BiSeI (Pnma): calculated and measured properties

### Band gap
| source | value | notes |
|---|---|---|
| r2SCAN+D4 | 1.86 eV | calculated |
| r²SCAN | 1.87 eV | calculated |
| LDA | 1.36 eV | calculated |
| PBE0 | 2.89 eV | calculated |
| mBJ, on the r2SCAN+rVV10 structure | 1.99 eV | calculated |
| r2SCAN0 | 3.12 eV | calculated |
| HSE06 | 2.17 eV | calculated |
| PBEsol+D3 | 1.36 eV | calculated |
| r2SCAN+D3 | 1.85 eV | calculated |
| PBE | 1.57 eV | calculated |
| PBEsol | 1.41 eV | calculated |
| revTPSS | 1.60 eV | calculated |
| GW (G₀W₀@PBE) | 2.33 eV | calculated |
| r2SCAN+rVV10, corrected for spin-orbit coupling | 1.10 eV | calculated |
| lab | 1.32 eV | optical gap, light polarised E perpendicular to c |
| lab | 1.3 eV | experimental value quoted from Springer Materials |
| lab | 1.28 eV | optical gap, optical absorption |